First-principles data

WC gives Ca3HfCrO7 (I4mm, No. 107) a density of states within about 0.4 eV of the Fermi level of 0.270 states/eV per atom, a spin polarisation near the Fermi level of 99.62 % and a largest spin moment on one atom of 1.768 μB. r2SCAN+rVV10 gives GeIn4STe6 (P-3m1, No. 164) (under biaxial strain of -3% in the (0001) plane) a density of states within about 0.4 eV of the Fermi level of 0.279 states/eV per atom, an energy relative to the unstrained cell of 15.62 meV/atom and a mean in-plane stress, positive in tension of -2.784 GPa. r²SCAN gives FeZn12 (Im-3) a density of states within about 0.4 eV of the Fermi level of 0.336 states/eV per atom, a spin polarisation near the Fermi level of -6.13 % and a largest spin moment on one atom of 2.587 μB. PBEsol+SOC predicts that LaIrBiO6 (P-31c, No. 163) (remark: doubtful: the average over energy may be far from the value at the Fermi level itself, and can even change the other way) has a density of states within about 0.4 eV of the Fermi level of 0.398 states/eV per atom. GGA-PBEsol predicts that Cr3Hf2Ta3C8 (P2/m) (+4.5% uniaxial strain along [001], other dimensions held) (remark: doubtful) has a density of states within about 0.4 eV of the Fermi level of 0.504 states/eV per atom, a spin polarisation near the Fermi level of 33.71 % and an energy relative to the unstrained cell of 32.17 meV/atom. HSE03 predicts that LaPdPtGe2 (F222, No. 22) (I-4m2 site ordering) has a density of states within about 0.4 eV of the Fermi level of 0.490 states/eV per atom. DFT-LDA gives Y2ScZn6Al6 (Fmmm, No. 69) (uniaxially strained by +2.4% along [001]) a density of states within about 0.4 eV of the Fermi level of 0.302 states/eV per atom. r2SCAN+D3(BJ) gives HfVPt2Se8 (P2/m, No. 10) (AFM stacking of FM (001) layers) a density of states within about 0.4 eV of the Fermi level of 0.348 states/eV per atom, a largest spin moment on one atom of 1.547 μB and an energy relative to the ferromagnetic start of -0.44 meV per V atom. HSE predicts that ordered Ta0.5Nb0.5 (I41/amd, No. 141) has a density of states within about 0.4 eV of the Fermi level of 1.153 states/eV per atom. r²SCAN predicts that Ta2C (Pnma, No. 62) (in the Mo2C lattice) has a density of states within about 0.4 eV of the Fermi level of 0.259 states/eV per atom. DFT-LDA predicts that Ag3HfRh8 (P3m1, No. 156) has a density of states within about 0.4 eV of the Fermi level of 1.057 states/eV per atom. r2SCAN-L predicts that Zr3PtNiAgAl3 (P-62c) has a density of states within about 0.4 eV of the Fermi level of 0.575 states/eV per atom. GGA-PBEsol gives Zr2VCo2Cu (P1) a density of states within about 0.4 eV of the Fermi level of 1.100 states/eV per atom and an energy relative to the C2/m order of -4.163 meV/atom. BEEF-vdW gives Rh3Co13 (Cmm2, No. 35) a density of states within about 0.4 eV of the Fermi level of 1.067 states/eV per atom, a spin polarisation near the Fermi level of -36.31 % and a largest spin moment on one atom of 1.680 μB. r²SCAN gives Ta11Mo (Immm, No. 71) a density of states within about 0.4 eV of the Fermi level of 1.167 states/eV per atom. GGA-PBEsol gives NbMoCo10 (R-3, No. 148) a density of states within about 0.4 eV of the Fermi level of 1.266 states/eV per atom, a spin polarisation near the Fermi level of -30.39 % and a largest spin moment on one atom of 1.140 μB. DFT-LDA predicts that TiVSn2S8 (P2/m, No. 10) has a density of states within about 0.4 eV of the Fermi level of 0.407 states/eV per atom, a spin polarisation near the Fermi level of 35.56 % and a largest spin moment on one atom of 0.708 μB. HSE predicts that LaMnGe (Pmmn, No. 59) (parallel magnetic moments) has a density of states within about 0.4 eV of the Fermi level of 0.455 states/eV per atom, a spin polarisation near the Fermi level of -45.14 % and a largest spin moment on one atom of 3.844 μB. As measured, LaMnGe (P4/nmm) has an ordered moment of 2.41 μB (for Mn, 280 K, neutron powder diffraction). HSE predicts that Ta2TiGe3C6 (P3m1, No. 156) (in the Ta2TiSi3C6 lattice) has a density of states within about 0.4 eV of the Fermi level of 0.248 states/eV per atom. HSE predicts that TiNiPt2AlGa (Pmm2, No. 25) (Pmm2-type order, 50% pairs of dissimilar atoms) has a density of states within about 0.4 eV of the Fermi level of 0.475 states/eV per atom. optB86b-vdW predicts that HfPdAgAl (P-42m, No. 111) has a density of states within about 0.4 eV of the Fermi level of 0.408 states/eV per atom. HSE06+D3(BJ) predicts that Hf3ZrSe3Te5 (P3m1, No. 156) (at a pressure of 3 GPa) has a density of states within about 0.4 eV of the Fermi level of 0.151 states/eV per atom. r2SCAN+D3(BJ)+SOC gives TaW3Se6Te2 (P-6m2) (remark: doubtful: the average over energy may be far from the value at the Fermi level itself, and can even change the other way) a density of states within about 0.4 eV of the Fermi level of 0.236 states/eV per atom. OFR2 predicts that HfTiZr2Ta4Ge4 (P4mm, No. 99) (uniaxially strained by -2% along [100]) has a density of states within about 0.4 eV of the Fermi level of 0.527 states/eV per atom.